Simulation summary

- BaRa2In3Si3H3 (R3): rMS-RPBEl volume 25 Å³ per atom
- LaPd6Bi (P4/mmm): GGA-PBEsol volume 17 Å³ per atom
- Ta5Co (P4/mmm): r²SCAN volume 17 Å³ per atom
- WCrPt2 (Cmmm): GGA-PBEsol (remark: not the ground state) volume 14 Å³ per atom
- NbTe3 (P21/m): r2SCAN+D3(BJ) volume 27 Å³ per atom
- NiPd2Sn4 (Cm), -4.5% biaxial strain in the (010) plane: MACE-MPA-0 (machine-learned potential) volume 20 Å³ per atom
- Ta2W3Ga (Cmmm): r²SCAN volume 16 Å³ per atom
- Ga4SnSb2Te (Fmm2), +2.4% biaxial strain in the (001) plane: MACE-MPA-0 (machine-learned potential) volume 31 Å³ per atom
- TaSiNi12Ga2 (I4/mmm): MACE-MPA-0 (machine-learned potential) volume 12 Å³ per atom
- WAlO4 (C2/m): GGA-PBEsol volume 10 Å³ per atom [lab value: volume 9.78 Å³/atom (diffraction)]
- Zn3Mg3Se5Te (C2/m): GGA-PBEsol volume 20 Å³ per atom
- La2Ni3 (Cmce), +2% uniaxial strain along [001]: MACE-MPA-0 (machine-learned potential) volume 19 Å³ per atom [lab value: unstrained La2Ni3 (Cmce): volume 19.68 Å³/atom (diffraction)]